Simulation summary

WAs (Cmcm), +1.5% biaxial strain in the (001) plane by HSE06 => near-Fermi-level density of states (DOS, window half-width ≈ 0.4 eV) 0.387 states/eV per atom, strain-induced change in total energy 7.226 meV per atom, average in-plane stress (σxx + σyy)/2 (tensile > 0) 4.733 GPa
Al8P2As4BiSb (I-42m), on the lattice of Ga8P2As4BiSb by HSE06 => calculated lowest direct band-gap energy E_dir 1.469 eV
rutile-type PdF2 (P42/mnm), started as Pnnm by LDA => heat of formation -1.16 eV per atom [lab value: formation enthalpy = -495 kJ/mol (at 298 K, by solution calorimetry)]
Pt4FePd3 (P4/mmm, #123) by LAK => near-Fermi-level density of states (DOS, window half-width ≈ 0.2 eV) 0.891 states/eV per atom, spin polarization near EF -47.34 %, largest on-site spin moment 3.394 μB
sodium hydrogen selenide (C2/m, #12) by r²SCAN+D3(BJ) => strong optical absorption onset E_onset at 10 μm⁻¹ 4.223 eV, 589 nm reflectivity 9.262 %, refractive index n (λ = 589 nm) 1.875, absorption index k at 589 nm 0.000, refractive index n (λ = 193 nm) 1.778
K2NiF4-type dicalcium silicate by GLLB-SC => electron effective mass m* 0.70 m_e
AlNb4Ti5 (P4/mmm, #123) by PET-OMAD-S (machine-learned potential) => atomic volume 16.7 Å³/atom
Ta3SBr7 (Cm), +1.5% uniaxial strain along [010] by r2SCAN => calculated lowest direct band-gap energy E_dir 0.864 eV
wurtzite-stannite Cu2MgSiS4 by r2SCAN => reciprocal of the direction-averaged inverse hole effective mass 0.922 m_e
AuAg (Pm-3m) by RPA@r²SCAN (remark: doubtful: it includes the strain energy of another functional's geometry) => energy relative to the P21/m phase 43.17 meV per atom
MnAl2SnO6 (R3) by HSE06 => lattice constant a 5.066 Å, c lattice constant 13.40 Å, density 5.413 g/cm³, mean nearest-neighbour distance 1.912 Å
ordered Ba0.5Sr0.5ZrO3 (Imm2, #44) by r2SCAN (remark: doubtful) => reciprocal of the direction-averaged inverse hole effective mass 2.374 m_e